Computed values

| compound | space group | system | method | remark | result | lab value |
|---|---|---|---|---|---|---|
| cubic BiScPb2O6 | Fm-3m | in the Pb2ScNbO6 lattice | LDA | - | electron effective mass 0.31 m₀ | - |
| BeZnO2 | I-42d | - | BEEF-vdW | - | volume 9 A^3/atom | - |
| C16Cl8N2 | P-1 | - | rVV10 | - | frequency of the lowest Γ-point optical mode (negative values denote imaginary frequencies) 35.39 cm⁻¹ | - |
| orthorhombic Sn2GePb5 | Imm2 | - | rMS-RPBEl | - | average DOS within approximately ±0.4 eV of the Fermi level 0.238 states/eV per atom | - |
| triclinic V2CuO6 | P-1 | ε_biax = -2.4% in the (001) plane | r²SCAN | - | net magnetic moment μ 0.1 μB per atom | - |
| tetragonal ordered Zr0.8Ti0.2Mg | P4/mmm | ε_biax = -1% in the (001) plane | GGA-PBEsol | - | volume 21 A^3/atom | - |
| zircon-type HfSiO4 | - | +1% [001] uniaxial strain | MACE-MPA-0 (machine-learned potential) | - | strain energy per atom 1.369 meV atom⁻¹; longitudinal stress in uniaxial tension (+) or compression (−) 3.965 GPa | - |
| tetragonal VTiO4 | I-4m2 | ε_biax = +0.75% in the (001) plane | GGA-PBEsol | - | volume 11 A^3/atom | - |
| tetragonal ScInNa2Se4 | I-4 | in the Na2InGaSe4 lattice | N12-SX | - | calculated electronic band gap 3.2 eV | - |
| tetragonal CdPb4Te5 | I4/mmm | ε_biax = -2% in the (001) plane | r²SCAN | - | calculated minimum direct band gap 1.077 eV | - |
| BaAgBi | P63/mmc | -1.5% biaxial strain in the (11-20) plane | MACE-MPA-0 (machine-learned potential) | - | volume 33 A^3/atom | unstrained BaAgBi (P63/mmc): volume 32.39 Å³/atom (diffraction) |
| rhombohedral GeSi4C2 | R3m | ε_biax = +1.5% in the (0001) plane | HSE06 | - | average DOS within approximately ±0.4 eV of the Fermi level 0.106 states/eV per atom; mean in-plane stress (negative in compression) 2.878 GPa | - |
| 2H-CuYO2 | P63/mmc | - | LAK | - | electron effective mass 0.79 m₀ | - |
| RhNi3Cu4 | I4/mmm | at 20 GPa | HSE06 | - | calculated electronic band gap 0.0 eV | - |
| monoclinic PdFeSe4 | C2/m | ++− spin pattern | rev-vdW-DF2 | doubtful | relative energy ΔE (FM start = 0) 18.76 meV per Fe atom | - |
| LiNbIrAl | P4222 | - | SCAN | doubtful: it includes the strain energy of another functional's geometry | formation energy from the elements -0.4 eV atom⁻¹ | - |
| monoclinic PdV5 | C2/m | - | optPBE-vdW | - | average DOS within approximately ±0.2 eV of the Fermi level 0.963 states/eV per atom | - |
| tetragonal NbS | P4/nmm | - | SevenNet-0 (machine-learned potential) | - | volume 16 A^3/atom | NbS (P-6m2): volume 15.55 Å³/atom (diffraction) |
| hexagonal Ni3ScB2 | P6/mmm | - | vdW-DF2 | - | elastic constant C33 293.1 GPa; elastic constant C44 104.2 GPa; Poisson's ratio (Hill) 0.302; aggregate compressional wave velocity V_P 7.000 km s⁻¹; shear sound speed (polycrystalline) 3.725 km s⁻¹; θ_D^el 554.2 K | - |
| orthorhombic In5As3S3 | Pmm2 | +3.6% (010) biaxial strain, out-of-plane dimension fixed | PBE0 | - | calculated minimum direct band gap 1.491 eV | - |
| CdMnOS | P4/nmm | on the lattice of CdCoOS | GGA-PBEsol | - | average DOS within approximately ±0.2 eV of the Fermi level 0.433 states/eV per atom; spin polarisation near the Fermi level -4.62 %; largest local magnetic moment (spin contribution) 3.536 μ_B | - |
| tetragonal ordered Ni5Al0.5Ga0.5As | I4/mmm | - | r²SCAN | doubtful: the average over energy may be far from the value at the Fermi level itself, and can even change the other way | average DOS within approximately ±0.4 eV of the Fermi level 0.396 states/eV per atom | - |
| orthorhombic Cu4Ag3Ni | Pmm2 | - | PET-OMat-S (machine-learned potential) | - | bulk modulus 122 GPa | - |
| tetragonal ZrBaN2 | P4/nmm | -1.5% [001] uniaxial strain | PET-OMAD-S (machine-learned potential) | - | strain energy per atom 1.317 meV atom⁻¹; longitudinal stress in uniaxial tension (+) or compression (−) -1.610 GPa | - |
| trigonal Sc6C | P-31m | - | r²SCAN | - | calculated electronic band gap 0.0 eV | - |
| rhombohedral InMg2SbO6 | R3 | +2% strain along the [0001] axis, no transverse cell relaxation | r²SCAN | - | median photon energy hν for optical transitions 9.623 eV; strain energy per atom 3.398 meV atom⁻¹; longitudinal stress in uniaxial tension (+) or compression (−) 5.313 GPa | - |
| cubic SiH4 | I-43m | -2.4% (111) biaxial strain, out-of-plane dimension fixed | revPBE0 | - | calculated minimum direct band gap 9.160 eV | - |
| Co3NiAl6 | Amm2 | - | GGA-PBEsol | - | formation energy from the elements -0.5 eV atom⁻¹ | - |
| Ti3Ta7 | C2/m | - | LDA | - | average DOS within approximately ±0.2 eV of the Fermi level 1.707 states/eV per atom | - |
| rhombohedral CdNiLa2O6 | R3 | ordering with R3 symmetry, 71% of pairs unlike | r²SCAN | - | density 6.794 g/cc; mean nearest-neighbour distance 2.023 Å | - |
| CsCrS2 | Immm | spins ferromagnetic | TM | doubtful: it includes the strain energy of another functional's geometry | formation energy from the elements -0.9 eV atom⁻¹ | - |
| orthorhombic CrMo6Ti | Cmmm | - | GGA-PBEsol | - | average DOS within approximately ±0.2 eV of the Fermi level 0.496 states/eV per atom; G_VRH 111.4 GPa; Young's modulus (Voigt–Reuss–Hill average) 292.0 GPa; Poisson's ratio (Hill) 0.311; aggregate compressional wave velocity V_P 6.541 km s⁻¹; shear sound speed (polycrystalline) 3.427 km s⁻¹ | - |